Calculated properties

crystal; symmetry; case; experimental value; method; work function [eV]
(133)-oriented Nb8Fe surface; Fmmm, orthorhombic; ISPIN = 1; -; r²SCAN; 4.48
(001)-oriented SrTi2As2O surface; P4/mmm, tetragonal; -; -; GGA-PBEsol; 1.96
(10-1)-oriented Bi5Rh2O12 surface; C2/m, monoclinic; -; -; r²SCAN; 4.75
(113)-oriented ZrCuSn2 surface; P4/nmm, tetragonal; -; -; r²SCAN; 4.33
(211)-oriented La12Ni6Sb surface; Im-3, cubic; ISPIN = 1; -; r²SCAN; 2.69
(310)-oriented Sc3GaC surface; Pm-3m, cubic; -; -; r²SCAN; 3.11
Sc7Al3; Immm; (101) surface; -; r²SCAN; 3.37
(104)-oriented Sc3TiPd4 surface; P4/mmm, tetragonal; -; -; r²SCAN; 3.66
(0001)-oriented LiMg6 surface; P63/m, hexagonal; -; -; r²SCAN; 3.87
Zr2GeTe; P63/mmc; (10-12) surface; -; r²SCAN; 3.32
(210)-oriented BaAg surface; Pnma, orthorhombic; -; -; r2SCAN+rVV10; 2.53
(201)-oriented SrCu3Si2 surface; C2/m, monoclinic; -; -; r²SCAN; 3.22
(0001)-oriented SnV2O6 surface; P-31m, trigonal; -; -; r²SCAN; 5.03
(010)-oriented Sr3ZnIn surface; Cmcm, orthorhombic; -; -; r²SCAN; 2.61
(001)-oriented Li6Au surface; Cmcm, orthorhombic; -; -; GGA-PBEsol; 2.77
(10-10)-oriented Y6CoBi2 surface; P-62m, hexagonal; ISPIN = 1; -; r²SCAN; 3.07
(103)-oriented Mg2Ag surface; I4/mmm, tetragonal; -; -; r²SCAN; 3.96
(110)-oriented bcc niobium metal surface; -; -; work function 4.63 eV ((110) face); r²SCAN; 4.58
(112)-oriented Ti2CuSi2 surface; C2/m, monoclinic; -; -; r²SCAN; 4.65
(10-12)-oriented GaZr3N2 surface; P63/mmc, hexagonal; -; -; r²SCAN; 3.74
(001)-oriented Ti3CO3 surface; P21/m, monoclinic; -; -; r²SCAN; 3.59
Ca6Al2O; C2/m; (31-1) surface; -; r²SCAN; 2.36
(20-1)-oriented Fe8In2Si surface; C2/m, monoclinic; -; -; r²SCAN; 4.51
(211)-oriented AuCd3 surface; Pm-3m, cubic; -; -; r²SCAN; 4.11